DFT-PBEsol run on α-PbO2-type SnO2 [Pbcn], -0.75% uniaxial strain along [100] (remark: without LO-TO splitting) finished: highest-frequency Γ mode without LO–TO splitting = 715 cm-1 [experiment: unstrained SnO2 (rutile, P42/mnm): highest zone-centre phonon = 776 cm⁻¹ (B2g Raman)]
PET-OMAD-S (machine-learned potential) run on hafnium zirconium sulfide HfZrS4 [P-4m2] (remark: without LO-TO splitting) finished: highest-frequency Γ mode without LO–TO splitting = 373 cm-1
DFT-PBEsol run on Al4PAs2Sb [Cm] (remark: without LO-TO splitting) finished: highest-frequency Γ mode without LO–TO splitting = 410 cm-1
PET-OMAD-S (machine-learned potential) run on scandium aluminum nitride ScAlN2 [P-3m1], +0.75% equibiaxial strain in (0001) (remark: without LO-TO splitting) finished: highest-frequency Γ mode without LO–TO splitting = 726 cm-1
vdW-DF-C09 run on GaBP2 [P3m1] (remark: without LO-TO splitting) finished: highest-frequency Γ mode without LO–TO splitting = 708 cm-1
PET-OMat-S (machine-learned potential) run on B2 AlRu [Pm-3m], on the lattice of TiRu (remark: without LO-TO splitting) finished: highest-frequency Γ mode without LO–TO splitting = 259 cm-1
DFT (LDA) run on PtS2 (platinum disulphide) [P-3m1] (remark: without LO-TO splitting) finished: highest-frequency Γ mode without LO–TO splitting = 349 cm-1 [experiment: PtS2 (P-3m1): highest zone-centre phonon = 343 cm⁻¹ (film, Raman)]
DFT-PBEsol run on Ti4C3N [Pm-3m], uniaxial ε_[001] = +3%, ε⊥ = 0 (remark: without LO-TO splitting) finished: highest-frequency Γ mode without LO–TO splitting = 605 cm-1
DFT-PBEsol run on AgGaC [F-43m] (remark: without LO-TO splitting) finished: highest-frequency Γ mode without LO–TO splitting = 163 cm-1
MACE-MPA-0 (machine-learned potential) run on zirconium titanium silicide ZrTi3Si4 [Pmm2] (remark: without LO-TO splitting) finished: highest-frequency Γ mode without LO–TO splitting = 368 cm-1
DFT-PBEsol run on hexagonal-diamond germanium, +2.4% equibiaxial strain in (10-10) (remark: without LO-TO splitting) finished: highest-frequency Γ mode without LO–TO splitting = 279 cm-1 [experiment: unstrained Ge (4-layer polytype, P63/mmc): highest zone-centre phonon = 299 cm⁻¹ (powder, Raman)]
MACE-MPA-0 (machine-learned potential) run on Nb6InSn intermetallic [Pm-3] (remark: without LO-TO splitting) finished: highest-frequency Γ mode without LO–TO splitting = 119 cm-1
MACE-MPA-0+D3(BJ) (machine-learned potential) run on B2NAs [P-4m2], +0.5% equibiaxial strain in (110) (remark: doubtful: it relaxed to a cell whose proportions differ from the given one's by over 8%; without LO-TO splitting) finished: highest-frequency Γ mode without LO–TO splitting = 782 cm-1
DFT-PBEsol run on delta-titanium(II) hydride (remark: without LO-TO splitting) finished: highest-frequency Γ mode without LO–TO splitting = 1313 cm-1
DFT-PBE run on rhombohedral germanium(II) telluride, -1.6% equibiaxial strain in (0001) (remark: without LO-TO splitting) finished: highest-frequency Γ mode without LO–TO splitting = 146 cm-1 [experiment: unstrained GeTe (rhombohedral ferroelectric, R3m): highest zone-centre phonon = 127 cm⁻¹ (Raman scattering)]
MACE-MPA-0 (machine-learned potential) run on vacancy-ordered double perovskite Cs2PdI6, uniaxial strain ∥ [110]: +2% (remark: without LO-TO splitting) finished: highest-frequency Γ mode without LO–TO splitting = 183 cm-1
DFT-PBEsol run on rocksalt zirconium(III) nitride [Fm-3m], +2% biaxial (001) strain at constant perpendicular cell length (remark: without LO-TO splitting) finished: highest-frequency Γ mode without LO–TO splitting = 495 cm-1
DFT-PBEsol run on Au2BiSn intermetallic [P-6m2] (remark: without LO-TO splitting) finished: highest-frequency Γ mode without LO–TO splitting = 158 cm-1
DFT-PBE run on yttrium indium nitride YIn2N3 [P-3m1] (remark: without LO-TO splitting) finished: highest-frequency Γ mode without LO–TO splitting = 546 cm-1
MACE-MPA-0 (machine-learned potential) run on Nb2CP [P63/mmc] (remark: without LO-TO splitting) finished: highest-frequency Γ mode without LO–TO splitting = 530 cm-1
MEAM (force field) run on MnCo2 [P-3m1], at 5 GPa (remark: without LO-TO splitting) finished: highest-frequency Γ mode without LO–TO splitting = 251 cm-1
PET-MAD-S 1.6 (machine-learned potential) run on Be3Cd4SeTe6 [Cm] (remark: without LO-TO splitting) finished: highest-frequency Γ mode without LO–TO splitting = 464 cm-1
PET-OMAD-S (machine-learned potential) run on Mg4TiN4 [P-43m] (remark: without LO-TO splitting) finished: highest-frequency Γ mode without LO–TO splitting = 622 cm-1
PBE+D3(BJ) run on 2H-stannic sulfide [P-3m1], pressure: 3 GPa (remark: without LO-TO splitting) finished: highest-frequency Γ mode without LO–TO splitting = 338 cm-1 [experiment: SnS2 (P-3m1) at ambient pressure: highest zone-centre phonon = 339 cm⁻¹ (single crystal, room-temperature far-infrared reflectivity)]